r2SCAN0 run on kyawthuite (BiO4Sb) (remark: of the electrons alone, at long wavelengths) finished: n = 2.09, birefringence Δn = 0.0961
r2SCAN+rVV10 run on CsCl-type CsBr (space group Pm-3m) (remark: of the electrons alone, at long wavelengths) finished: n = 1.72, birefringence Δn = 0.000 [observed: refractive index = 1.6984]
BLYP run on monoclinic NbO4Sm (remark: of the electrons alone, at long wavelengths) finished: n = 2.12, birefringence Δn = 0.0738
HSEsol run on Na2WO4 (space group Fd-3m) (remark: of the electrons alone, at long wavelengths) finished: n = 1.64, birefringence Δn = 0.000 [observed: refractive index = 1.679 (powder, at 589 nm, grain immersion)]
HSE run on GeLi2O5Ti (space group No. 129) (remark: of the electrons alone, at long wavelengths) finished: n = 1.81, birefringence Δn = 0.0611
r²SCAN run on Ba2NbO6Tb (space group No. 87) (remark: of the electrons alone, at long wavelengths) finished: n = 2.11, birefringence Δn = 0.0136
HSE run on cubic spinel CdCr2O4, using the r²SCAN-relaxed structure (remark: on the structure from r²SCAN, of the electrons alone, at long wavelengths) finished: n = 2.11, birefringence Δn = 0.000
LDA run on ZnCr2O4 (space group Fd-3m) (remark: of the electrons alone, at long wavelengths) finished: n = 2.68, birefringence Δn = 0.000
PBE0 run on BaO5Y2Zn (space group No. 62) (remark: of the electrons alone, at long wavelengths) finished: n = 1.99, birefringence Δn = 0.0170
r2SCAN+rVV10 run on sylvite (ClK) (remark: of the electrons alone, at long wavelengths) finished: n = 1.51, birefringence Δn = 0.000 [observed: refractive index = 1.47 (infrared optical material)]
r2SCAN+D3 run on TeZn (space group No. 216) (remark: of the electrons alone, at long wavelengths) finished: n = 2.80, birefringence Δn = 0.000 [observed: refractive index = 2.93 (cubic, point group -43m, single crystal, at 690 nm)]
BLYP run on tetragonal KN3 (remark: of the electrons alone, at long wavelengths) finished: n = 1.55, birefringence Δn = 0.217 [observed: size of the birefringence = 0.14 (at 589 nm, approximate value)]
r2SCAN0 run on scheelite-type BaO4W (remark: of the electrons alone, at long wavelengths) finished: n = 1.75, birefringence Δn = 0.00183 [observed: refractive index = 1.84 (tetragonal, at 1064 nm)]
r2SCAN+rVV10 with independent particles and G0W0's gap, at 589 nm run on B1 BrNa, based on the r²SCAN-rVV10 crystal structure finished: n = 1.62, birefringence Δn = 0.000 [observed: refractive index = 1.6412 (at 589.3 nm)]
HSE06+D3 run on spinel CdCr2S4 (remark: D3 may have made this false; of the electrons alone, at long wavelengths) finished: n = 2.71, birefringence Δn = 0.000 [observed: refractive index = 2.84 (spinel, at 10000 nm, 298 K, ellipsometry)]
revPBE run on KTP-type AsO5RbTi (remark: of the electrons alone, at long wavelengths) finished: n = 1.92, birefringence Δn = 0.0782 [observed: refractive index = 1.8041 (single crystal, at 1064 nm, least principal value, 293 K), size of the birefringence = 0.0782 (at 1064 nm)]